Calculations on a freestanding sheet of InGa<sub>5</sub>Te<sub>6</sub> with r2SCAN yield a VBM depth below vacuum of 5.26 eV.
Calculations on InGa<sub>4</sub>As<sub>2</sub>Sb<sub>3</sub> [R3m, no. 160] (keeping the InGa<sub>4</sub>P<sub>2</sub>Sb<sub>3</sub> lattice) with r2SCAN (remark: doubtful) yield an electronic DOS in a window of about ±0.2 eV centered on the Fermi energy of 0.014 states/eV per atom.
Calculations on C<sub>2</sub>Si [P3m1, no. 156] with PBEsol yield a computed band gap of 1.13 eV.
With HSEsol, we obtain for SrSbFeMnO6 [R3] a computed band gap of 1.93 eV.
Calculations on HfSiC<sub>2</sub> [P3m1, no. 156] with PET-MAD-S 1.6 (machine-learned potential) yield a Hill shear modulus of 82.42 GPa, an isotropic Young's modulus in the Voigt–Reuss–Hill (VRH) scheme of 212.6 GPa, an elastic stiffness coefficient c<sub>11</sub> of 306.4 GPa, an elastic stiffness coefficient c<sub>12</sub> of 91.36 GPa, an elastic stiffness coefficient c<sub>13</sub> of 88.13 GPa and an elastic stiffness coefficient c<sub>33</sub> of 376.2 GPa.
Calculations on SrHBr [P4/nmm] (on the lattice of SrHI) with LDA yield an average electronic part of the relative permittivity of 3.657, a mean long-wavelength refractive index of 1.912 and a signed birefringence (n<sub>ε</sub> − n<sub>ω</sub>) of -0.046.
In the lab, CrSi2 (P6222) shows a shear modulus of 153.3 GPa (single crystal), a Young's modulus of 347 GPa and a Poisson's ratio of 0.16 (single crystal). Calculations on CrSi<sub>2</sub> [I4/mmm, no. 139] with PBEsol yield a Hill shear modulus of 181.6 GPa, an isotropic Young's modulus in the Voigt–Reuss–Hill (VRH) scheme of 422.9 GPa, a total energy with respect to the P6222 structure of -13.46 meV/atom, a Hill-averaged Poisson ratio of 0.164, a longitudinal wave velocity of the polycrystalline aggregate of 9.363 km s⁻¹ and a transverse elastic wave velocity in the polycrystal of 5.935 km s⁻¹.
When unstrained SiO2 (P3221) is measured, the volume is 13.03 Å³/atom (diffraction). Calculations on SiO<sub>2</sub> [I4/mmm, no. 139] (uniaxially strained by -1% along [100]) with PET-OMAD-S (machine-learned potential) yield a volume per atom of 17.6 Å³ per atom.
With r2SCAN, we obtain for AgCrSnO4 [Imma] a computed gap between occupied and unoccupied bands at the sampled k-points (may overestimate the band gap, reported as 0 below 0.1 eV) of 0.84 eV.
Calculations on elpasolite Cs<sub>2</sub>NaScCl<sub>6</sub> with PBEsol (remark: doubtful) yield a hole effective mass (harmonic mean over directions) of 1.659 m_e.
Calculations on a freestanding sheet of HfSTe (+1% equibiaxial in-plane strain) with PBE (remark: without LO-TO splitting) yield a maximum zone-center phonon frequency (no LO-TO splitting) of 276 cm⁻¹.
Calculations on ScInSiGeO7 [P1] with PBE yield a volume per atom of 12.6 Å³ per atom.
With PET-OMAD-S (machine-learned potential), we obtain for ordered Hf<sub>0.75</sub>Zr<sub>0.25</sub>O<sub>2</sub> [P-42m, no. 111] a volume per atom of 10.9 Å³ per atom.
With r2SCAN, we obtain for ordered Sc<sub>0.8</sub>In<sub>0.2</sub>N [Immm, no. 71] (biaxially strained by +1.5% in the (001) plane) a computed band gap of 1.00 eV.
Calculations on ordered Sn<sub>0.2</sub>Si<sub>0.8</sub>C [P3m1, no. 156] ((0001) biaxial strain, ε<sub>∥</sub> = +1.6%, ε<sub>⊥</sub> = 0) with PET-OMAD-S (machine-learned potential) yield a lowest q = 0 optical phonon frequency ν<sub>opt</sub> (minus sign if imaginary) of 98.99 cm⁻¹.
Calculations on ordered Sn<sub>0.5</sub>Si<sub>0.5</sub>O<sub>2</sub> [Cmmm, no. 65] with HSE06 yield a computed minimum vertical band gap of 4.024 eV.
Calculations on Y<sub>2</sub>PF<sub>3</sub> [Cmmm, no. 65] with HSE06@PBE yield a computed minimum vertical band gap of 1.927 eV.
Calculations on Na<sub>6</sub>AsPO<sub>8</sub> [P23, no. 195] with RPBE (remark: doubtful) yield a hole effective mass (harmonic mean over directions) of 5.017 m_e.
When Ni (fcc, Fm-3m) is measured, the ordered moment is 0.6 μB (for Ni, 0 K, neutron diffraction). Calculations on body-centered cubic Ni with r2SCAN yield an electronic DOS in a window of about ±0.2 eV centered on the Fermi energy of 1.186 states/eV per atom, an average electron speed at the Fermi level of 3.673 10⁵ m/s, a spin polarization near the Fermi level of -73.91 % and a largest local magnetic moment (spin contribution) of 0.661 μ_B.
When unstrained ZnO (P63mc) is measured, the volume is 11.90 Å³/atom (293 K, diffraction). Calculations on ZnO (biaxially strained by +0.75% in the (0001) plane) with Tersoff (force field) yield a volume per atom of 11.9 Å³ per atom.
Calculations on PbBi<sub>2</sub>TiO<sub>6</sub> [R3, no. 146] (biaxially strained by +1% in the (0001) plane) with PBEsol yield a lowest q = 0 optical phonon frequency ν<sub>opt</sub> (minus sign if imaginary) of 77.91 cm⁻¹, an average electronic part of the relative permittivity of 7.686, a mean long-wavelength refractive index of 2.772 and a signed birefringence (n<sub>ε</sub> − n<sub>ω</sub>) of -0.237.
Calculations on BaAl2HfO6 [Imm2] with PBE yield a volume per atom of 11.3 Å³ per atom.
Calculations on Sr3FeN3 [P63/m] (on the lattice of Ba3FeN3) with PBEsol yield a magnetic moment of 0.00 μB/atom.
Calculations on ordered PbS<sub>0.8</sub>Se<sub>0.2</sub> [I-4m2, no. 119] with PBEsol yield a volume per atom of 35.7 Å³ per atom.
Calculations on AlBN<sub>2</sub> [P3m1, no. 156] (biaxially strained by -0.8% in the (0001) plane) with SCAN yield an E<sub>strain</sub> of 2.159 meV/atom and a ⟨σ<sub>∥</sub>⟩ (tension positive) of -4.864 GPa.
With PBE, we obtain for berlinite (AlPO<sub>4</sub>) (external pressure of 10 GPa) an electron band mass of 0.47 m_e.
With PBE+D3, we obtain for TlGaTe<sub>2</sub> [P-6m2, no. 187] (remark: doubtful: it includes the strain energy of another functional's geometry) a ΔE<sub>f</sub> of -0.21 eV atom⁻¹.
Calculations on WAl<sub>5</sub> [P6<sub>3</sub>22, no. 182] with WC yield an electronic DOS in a window of about ±0.4 eV centered on the Fermi energy of 0.175 states/eV per atom.
Calculations on Y<sub>6</sub>ScInN<sub>8</sub> [R-3m, no. 166] with LDA (VWN) yield a computed minimum vertical band gap of 0.789 eV.
Calculations on cubic SnTiO<sub>3</sub> [Pm-3m, no. 221] with MACE-MPA-0 (machine-learned potential) yield a ΔE<sub>f</sub> of -2.34 eV atom⁻¹.
Calculations on HfTa<sub>2</sub>TiO<sub>8</sub> [Cmmm, no. 65] with LDA yield a magnetic moment of 0.08 μB/atom.
Calculations on ordered PbS<sub>0.6</sub>Te<sub>0.4</sub> [R-3m, no. 166] (biaxially strained by -0.8% in the (0001) plane) with PBEsol yield an ε<sub>⊥</sub> (normal to the (0001) plane) of 0.884 %.